First-principles data

## CoFe8 in I4/mmm
HSE06 hybrid DFT results
volume per atom: 10 Å³ per atom

## rhombohedral CaAu2Al in R-3m, no. 166
PET-OMAD-S (machine-learned potential) results
modulus of rigidity (Hill average): 25.20 GPa
Young's modulus (Voigt–Reuss–Hill average): 66.03 GPa
elastic stiffness constant C11: 132.4 GPa
elastic stiffness constant C12: 63.72 GPa
elastic stiffness constant C13: 38.97 GPa
elastic stiffness constant C33: 51.56 GPa

## γ′-TiCo3, -3.6% biaxial strain parallel to (111), zero out-of-plane strain
GGA-PBEsol results
remark: doubtful: the cells may be in different spin or electronic states, so their differences needn't come from the stated change; without LO-TO splitting
highest optical phonon frequency at Γ: 334 cm^-1

## Lu2Ga2P2SbAs in P2
PET-OMAD-S (machine-learned potential) results
remark: without LO-TO splitting
highest optical phonon frequency at Γ: 354 cm^-1

## monoclinic AgHg2ScSe3S in Cm, no. 8
DFT-LDA results
volume per atom: 26 Å³ per atom

## Fe3Ni3Zn2C2 in Fmmm
DFT-LDA results
net magnetic moment μ: 0.3 Bohr magnetons per atom

## rhombohedral AsSeCl in R3m, no. 160
rev-vdW-DF2 results
formation energy per atom: -0.5 eV atom⁻¹

## monoclinic La2CoRh2Ni in C2/m, no. 12
r2SCAN meta-GGA results
volume per atom: 17 Å³ per atom

## monoclinic CsNaTeBr4Cl2 in C2, no. 5
HSE12 results
volume per atom: 40 Å³ per atom

## CdS in P42/mnm, -2.4% uniaxial strain along [110]
r2SCAN meta-GGA results
remark: without LO-TO splitting
highest optical phonon frequency at Γ: 315 cm^-1
experiment: CdS (F-43m): highest zone-centre phonon = 246 cm⁻¹ (film, 4.1 nm, 100 K, in situ resonant Raman)

## orthorhombic Al3NPAs in Imm2, no. 44
DFT-LDA results
average electron effective mass: 0.17 mₑ

## rhombohedral ordered RuGe0.25Si0.75 in R3, no. 146
r2SCAN meta-GGA results
remark: doubtful: the gap is so narrow that the bands may be inverted
average electron effective mass: 1.15 mₑ